First-principles data

| Crystal | Space group | Case | lab value | Method | Result |
|---|---|---|---|---|---|
| rock salt LaAs | - | at 2 GPa | LaAs (Fm-3m) at ambient pressure: volume = 29.09 Å³/atom (diffraction) | PBEsol | volume 27.8 Å³/atom |
| BAl2N3 | P3m1, trigonal | - | - | GW (G0W0@PBE) | computed band gap 4.38 eV |
| Ga2AlSb3 | Imm2, orthorhombic | - | - | PBE | volume 30.1 Å³/atom |
| Ni2P | Fm-3m, cubic | - | - | PBEsol | density of states within about 0.2 eV of the Fermi level 0.790 states/eV per atom; mean Fermi velocity 4.648 10⁵ m/s; Drude plasma energy (mean over directions) 6.763 eV; resistivity times mean free path, ρλ (mean over directions) 5.745 10⁻¹⁶ Ω m² |